DFT results

With HISS, we obtain for FeNiCo16 (space group No. 12) a DOS within ~0.4 eV of E_F of 0.152 states/eV per atom, a spin polarization around the Fermi energy of 25.93 % and a highest spin magnetic moment among all atomic sites of 3.446 μB.
With MS0, we obtain for VCo3 (space group No. 194) ((0001) plane strained biaxially by +3%) a DOS within ~0.4 eV of E_F of 0.667 states/eV per atom.
Calculations on Ti2Ta5 (space group I4/mmm) (-1.2% biaxial strain in the (100) plane) with PBEsol yield a DOS within ~0.2 eV of E_F of 1.631 states/eV per atom, a ΔE vs. the undeformed cell of 3.903 meV/atom and a mean biaxial stress (tension positive) of -2.694 GPa.
With r2SCAN, we obtain for InB6N4Sb3 (space group No. 44) a DOS within ~0.4 eV of E_F of 0.130 states/eV per atom.
With PET-OMat-S (machine-learned potential), we obtain for Cd4S2SeTe (space group No. 160) (remark: without LO-TO splitting) a maximum zone-center phonon frequency (no LO-TO splitting) of 232 cm-1.
With PET-OMat-S (machine-learned potential), we obtain for Cu2In2Te3S (space group No. 5) (+0.8% uniaxial deformation along [001]) a ΔE vs. the undeformed cell of 0.189 meV/atom and a stress along the uniaxial loading direction (positive for tension) of 0.265 GPa.
With r²SCAN+D3(BJ), we obtain for AuGaSe2 (space group No. 72) an average volume per atom of 22.9 Å³ per atom.
Calculations on Pb2FeTaO6 (space group P4/mmm) (-3.6% biaxial strain in the (110) plane, other dimensions held) with r2SCAN (remark: not the ground state) yield a total magnetic moment per atom of 0.47 μB per atom.
With PBEsol, we obtain for VPdGa (space group No. 194) (remark: not the ground state; doubtful; without LO-TO splitting) a maximum zone-center phonon frequency (no LO-TO splitting) of 243 cm-1.
Calculations on LaPdPtGe2 (space group No. 119) with r²SCAN+SOC yield an average volume per atom of 19.5 Å³ per atom.
Calculations on ZrTeF2 (space group No. 59) (constrained to the ThTeF2 lattice) with PBEsol yield a calculated VBM–CBM gap of 0.20 eV.
Calculations on BaSbTe2F (space group No. 14) with rVV10 yield a formation energy from the elements of -1.61 eV per atom.
Calculations on PdFe (space group No. 221) with MACE-MPA-0 (machine-learned potential) (remark: not the ground state) yield an elastic modulus C11 of 97.25 GPa, an elastic modulus C12 of 172.5 GPa and an elastic modulus C44 of 92.27 GPa.
Calculations on K5AuBi2 (space group No. 166) with r2SCAN yield a Hill shear modulus of 5.28 GPa, a polycrystalline Young's modulus (Hill) of 14.30 GPa, an elastic modulus C11 of 30.83 GPa, an elastic modulus C12 of 13.35 GPa and an elastic modulus C13 of 4.35 GPa.
With r2SCAN, we obtain for ScTi2Cr3 (space group No. 123) ((001) plane strained biaxially by +2.4%) (remark: doubtful) a calculated VBM–CBM gap of 0.00 eV.
Calculations on V3B4 (space group No. 71) (-3% uniaxial deformation along [001]) with r2SCAN yield an average volume per atom of 8.3 Å³ per atom. In experiments on unstrained V3B4 (Immm), the volume is 8.52 Å³/atom (diffraction).
With LDA, we obtain for PtAg3 (space group No. 221) a DOS within ~0.2 eV of E_F of 0.340 states/eV per atom and an avg. Fermi velocity v_F of 8.476 10⁵ m/s.
With r2SCAN, we obtain for NbCr3C4 (space group Pm-3m) (-1% biaxial strain in the (001) plane) a total magnetic moment per atom of 0.79 μB per atom.
Calculations on thortveitite-type indium germanate with PBEsol yield a m_e* of 0.24 m0.
With r2SCAN, we obtain for ScAu4As2 (space group P42/mnm) an average volume per atom of 19.2 Å³ per atom.
Calculations on V4Ir4Zn3Cu (space group No. 107) with PBEsol yield a formation energy from the elements of -0.35 eV per atom.
Calculations on ScFe2Ga4 (space group I4/mmm) with MS1 yield a total magnetic moment per atom of 0.54 μB per atom.
With PET-OMat-S (machine-learned potential), we obtain for MgLaNi2Sb2 (space group P-3m1) an elastic modulus C44 of 35.23 GPa, a ν_VRH of 0.301, a speed of sound (longitudinal, polycrystalline) of 4.393 km/s, a v_t (polycrystal) of 2.343 km/s and an elastic Debye temperature θ_D of 285.5 K.
With HISS, we obtain for SrNi2Ga2 (space group No. 70) a DOS within ~0.2 eV of E_F of 0.371 states/eV per atom and an E − E(I4/mmm) of -30.55 meV/atom.